Computed values

MnSiO3 (P21/c); r2SCAN+U; calculated least direct gap: 3.30 eV
NaCl-type scandium monocarbide; r2SCAN; net magnetic moment: 0.00 μB/atom
LiNd(SeO₄)₂ (P1̄); r2SCAN; shear modulus: 24 GPa; Young's modulus: 63 GPa
MgCd2O3 (Cmc21), (100) surface, sites: 1; RPA, on RPBE's structures; adsorption energy of H in the RPA: -0.12 eV
intermetallic LaPd₂Ga₂(112) surface (P4/nmm); r2SCAN (remark: on (112), with the saddle 0.61 eV below the gas); barrier to splitting gaseous H2S in r2SCAN: 0.00 eV
NaNi(SO₄)F(100) surface (C2/c); r2SCAN+U; surface energy: 0.36 J/m2
Tm11Rh4In9 (Cmmm); r2SCAN (remark: 4f moments left out); net magnetic moment: 0.00 μB/atom
LaZnSbO(101) surface (P4/nmm); r2SCAN; surface energy: 0.69 J/m2
intermetallic ScCu₂(103) surface (I4/mmm); r2SCAN; work function: 3.87 eV
intermetallic FeBi₂(100) surface (I4/mcm); RPBE; adsorption energy of H by RPBE: 0.302 eV
intermetallic CaNi₄Ga₂ (P4₂/mnm); r2SCAN; formation energy: -0.34 eV/atom
Cu₅S₄ (copper sulfide) (I4̄2m); r2SCAN+rVV10; shear modulus: 29 GPa; Young's modulus: 80 GPa
Rb₂PbO₂ (rubidium lead oxide) (P1̄), start: r²SCAN; GW (G0W0 from r2SCAN); calculated band gap: 3.50 eV
Al4AsP3 (Amm2); the study of doping limits (r2SCAN+rVV10, against HSE06's band edges); n-type doping limit below the conduction-band bottom: -0.99 eV; p-type doping limit above the valence-band top: -0.16 eV; lower doping limit: -0.99 eV
Ta₃AlC (tantalum aluminum carbide) (Cmcm), Fᵢ center; revTPSS; binding energy of one added F atom: 1.00 eV; volume that one added F atom takes up: 7.0 Å³; change of the cell's net moment with one F atom added: 0.00 μB
LaZrRh (P4/nmm); r2SCAN+rVV10; net magnetic moment: 0.00 μB/atom
intermetallic Ta₄Nb₃ (R3̄m); r2SCAN; shear modulus: 53 GPa; Young's modulus: 145 GPa
ZnIn₂SnP₄ (zinc indium tin phosphide) (I4̄), (116) surface; r2SCAN+rVV10 (remark: may be polar); surface energy: 1.06 J/m2
Pd5S2 (C2/c), (100) surface; r2SCAN; adsorption energy of H by r2SCAN: -0.29 eV; adsorption energy of CO by r2SCAN: -0.967 eV; adsorption energy of H less that of CO by r2SCAN: 0.68 eV
Ba2HgO3 (R-3m); r2SCAN; formation energy: -2.10 eV/atom
K₂ZrO₃ (potassium zirconate) (Pnma); r2SCAN+rVV10; density: 3.44 g/cm³; energy above competing phases: 24 meV/atom; cohesive energy: 5.45 eV/atom; vs experimental value: density = 3.3 g/cm³ (single crystal, X-ray density, X-ray diffraction)
double perovskite Sr₂ZnMoO₆ (I4/m); HSE06; calculated least direct gap: 3.82 eV
α-germanium telluride (R3m); r2SCANh; volume: 28.1 Å³/atom; vs experimental value: GeTe (Fm-3m): volume = 27.27 Å³/atom (diffraction)
CrO (Pmmn); r2SCAN+U; density: 4.82 g/cm³
ordered Ga₀.₈₇₅Al₀.₁₂₅P (F4̄3m), Si_P center; r2SCAN, against HSE06's band edges; defect's acceptor level, above the valence-band top: 0.24 eV; defect's deepest level, from the nearer band edge: 0.24 eV
Mg₃₂Si₁₅Sb (Im3̄m); r2SCANh; calculated band gap: 0.00 eV
ordered Hf₀.₂₅Ti₀.₇₅N (R3̄m); r2SCAN; formation energy: -1.90 eV/atom
ordered MgGeAs₁.₅P₀.₅ (C2); HSE06; calculated least direct gap: 1.83 eV
YAgTe2 (Cm); r2SCAN+rVV10; density: 6.12 g/cm³; cohesive energy: 4.14 eV/atom; vs experimental value: YAgTe2 (trigonal, CuScS2 type, P3m1): density = 6.6 g/cm³ (X-ray)
BaCaV2O7 (Pnma); r2SCAN+U; volume: 15.1 Å³/atom
La4Mg3Sn (R-3m); r2SCAN+rVV10; shear modulus: 20 GPa; Young's modulus: 52 GPa
B3 beryllium telluride; r2SCAN+rVV10; density: 5.06 g/cm³; energy above competing phases: -461 meV/atom; cohesive energy: 3.66 eV/atom; vs experimental value: density = 5.09 g/cm³ (zincblende, calculated (X-ray) density), cohesive energy = 661 kJ/mol (heats of formation)